[r2SCAN] ErMnAl in Imma, no. 74 (remark: 4f moments left out): maximum local magnetic moment = 3.72 μB, saturation magnetization = 0.00 T, unsigned degree of spin polarisation at E_F = 0.00 %, E(lowest non-FM order) − E(FM) = -60 meV per magnetic atom
[r2SCAN] Mg₃MnTe₄ in Pmm2, no. 25: maximum local magnetic moment = 4.42 μB, saturation magnetization = 0.00 T, E(lowest non-FM order) − E(FM) = -24 meV per magnetic atom
[r2SCAN+U] VP₂O₇ in P2₁, no. 4 (remark: the magnetic order is undecided): maximum local magnetic moment = 0.82 μB, saturation magnetization = 0.09 T, E(lowest non-FM order) − E(FM) = 0.0 meV per magnetic atom
[r2SCAN] CuMg₄O₅ in I4/mmm, no. 139 (remark: the magnetic order is undecided): maximum local magnetic moment = 0.65 μB, saturation magnetization = 0.13 T, unsigned degree of spin polarisation at E_F = 100 %, E(lowest non-FM order) − E(FM) = 0.0 meV per magnetic atom
[r2SCAN] Mn₃Ag in Pm3̄m, no. 221: maximum local magnetic moment = 4.03 μB, saturation magnetization = 0.00 T, unsigned degree of spin polarisation at E_F = 0.00 %, E(lowest non-FM order) − E(FM) = -110 meV per magnetic atom
[r2SCAN] Ni7Cu in Fm-3m: maximum local magnetic moment = 0.81 μB, saturation magnetization = 0.64 T, unsigned degree of spin polarisation at E_F = 73 %, E(lowest non-FM order) − E(FM) = 54 meV per magnetic atom
[r2SCAN+U] Rb₂Cu₉CdV₆O₂₆ in Pm, no. 6 (remark: the magnetic order is undecided): maximum local magnetic moment = 0.73 μB, saturation magnetization = 0.02 T, E(lowest non-FM order) − E(FM) = -8 meV per magnetic atom
[r2SCAN] hexagonal antiperovskite NaBa₃N (remark: the magnetic order is undecided): maximum local magnetic moment = 0.05 μB, saturation magnetization = 0.02 T, unsigned degree of spin polarisation at E_F = 15 %
[r2SCAN] YFe₃ in R3̄m, no. 166: maximum local magnetic moment = 2.69 μB, saturation magnetization = 1.20 T, unsigned degree of spin polarisation at E_F = 47 %, E(lowest non-FM order) − E(FM) = 103 meV per magnetic atom; vs experimental value: ordered moment = 1.77 μB (polycrystal, for Fe, 2 K, mean over Fe sites), saturation moment per atom = 1.31 μB
[r2SCAN+U] Mg₃₀MnVO₃₂ in P4/mmm, no. 123 (remark: the magnetic order is undecided): maximum local magnetic moment = 4.20 μB, saturation magnetization = 0.04 T, E(lowest non-FM order) − E(FM) = -1 meV per magnetic atom
[r2SCAN] Ba₈Nb₇O₂₄ in P3m1, no. 156 (remark: the magnetic order is undecided): maximum local magnetic moment = 0.10 μB, saturation magnetization = 0.01 T, unsigned degree of spin polarisation at E_F = 16 %
[r2SCAN] TmMn₆Ge₆ in P6/mmm, no. 191 (remark: 4f moments left out): maximum local magnetic moment = 2.44 μB, saturation magnetization = 0.00 T, unsigned degree of spin polarisation at E_F = 0.00 %, E(lowest non-FM order) − E(FM) = -20 meV per magnetic atom